First-principles data

ScInAl2N4 (C2/m, monoclinic), (010) surface, 7.6 Å thick film by HISS -> calculated Eg 1.20 eV
CaRuCoAs2 (I-4m2, tetragonal), (100) surface, 5.9 Å thick film by hybrid DFT (HSE06) -> calculated Eg 0.00 eV
Zr3TaN2 (Cmcm, orthorhombic), (010) surface, 11.0 Å thick film by DFT-PBEsol -> calculated Eg 0.00 eV
FeSbSe (P2_1/c, monoclinic) by MS-PBEl -> calculated Eg 0.76 eV
V9Cu (Cmmm, orthorhombic) by vdW-DF3-opt2 -> calculated Eg 0.00 eV
BaZrO3 (BZO) (R-3c, rhombohedral) by HISS -> calculated Eg 5.55 eV [lab value: BaZrO3 (Pm-3m): optical gap 4.76 eV (assuming an indirect gap, at an unstated temperature, from a Tauc plot of transmission, on a single crystal)]
PtCu6 (I4/mmm, tetragonal) by hybrid DFT (HSE06) -> calculated Eg 0.00 eV
KTlAu2I4 (I222, orthorhombic) by HSEsol -> calculated Eg 3.44 eV
HgPb2Br4 (C2/m, monoclinic) by DFT (r2SCAN) -> calculated Eg 1.87 eV
TaCu2Al (P4mm, tetragonal), (110) surface, 8.0 Å thick film by HISS -> calculated Eg 0.00 eV
Zr5RuCo4 (P4/mmm, tetragonal) by HSEsol -> calculated Eg 0.00 eV
La6PSb5 (C2/m, monoclinic), (010) surface, 13.5 Å thick film by DFT (LDA) -> calculated Eg 0.00 eV
ordered Si0.5Sn0.5 (Fmmm, orthorhombic), (001) surface, d_slab = 11.0 Å, hydrogen termination by hybrid DFT (HSE06) -> calculated Eg 0.50 eV
Ga4AlPSb4 (R3m, rhombohedral), (11-20) surface, 4.2 Å thick film by hybrid DFT (HSE06) -> calculated Eg 1.84 eV
Zr6GeBi2 (P-62m, hexagonal), (10-10) surface, 6.6 Å thick film by hybrid DFT (HSE06) -> calculated Eg 0.00 eV
Mg2Ga2S5 (C2/m, monoclinic) by HSE06+D3(BJ) -> calculated Eg 2.47 eV
Hf3TiBi2P2 (P3m1), (11-20) surface, 5.6 Å film by GAM -> calculated Eg 0.00 eV
BaCu2O2 (I41/amd) by hybrid DFT (HSE06) -> calculated Eg 2.68 eV
Ag3PO3 (R3c, rhombohedral) by DFT (r2SCAN) -> calculated Eg 1.33 eV
Y2Ni2Ga (Immm), (100) surface, 6.2 Å film by vdW-DF-cx -> calculated Eg 0.00 eV
ScMnRh2 (Fm-3m, cubic), (110) surface, 8.7 Å thick film by PBEsol+DMFT -> calculated Eg 0.00 eV
Ti4AuAsN2 (P-6m2, hexagonal), (11-20) surface, 6.1 Å thick film by hybrid DFT (HSE06) -> calculated Eg 0.00 eV
TlOCl (thallium oxychloride) (Pmmn, orthorhombic), free-standing 2D crystal, 2 monolayers by HSEsol -> calculated Eg 2.07 eV
InSbSe3 (P3m1, trigonal), free-standing 2D crystal, 1L by HSE06+D3 -> calculated Eg 1.20 eV [lab value: bulk InSbSe3 (α, orthorhombic): band gap 1.1 eV]
Cd3Hg2S3Se2 (C2, monoclinic), (100) surface, 4.7 Å thick film by HSEsol -> calculated Eg 2.85 eV
NiCu3Ag3Zn (Amm2, orthorhombic) by hybrid DFT (HSE06) -> calculated Eg 0.00 eV
SrGeF6 (R-3m), (11-20) surface, 10.7 Å film by BEEF-vdW -> calculated Eg 5.99 eV
CaMg5Ag2 (Immm), (100) surface, 7.2 Å film by hybrid DFT (HSE06) -> calculated Eg 0.00 eV
Cu6Zn (R-3, rhombohedral) by DFT-PBEsol -> calculated Eg 0.00 eV
Ca6Sn2NF (Fm-3m, cubic) by HSEsol+SOC -> calculated Eg 0.49 eV
hcp tin (P6_3/mmc, hexagonal), (0001) surface, 5.3 Å thick film by DFT-PBEsol -> calculated Eg 0.00 eV [lab value: bulk Sn (α, Fd-3m): band gap 0.0 eV (0 K)]
In2AlPAs2 (Pm) by BLYP -> calculated Eg 0.53 eV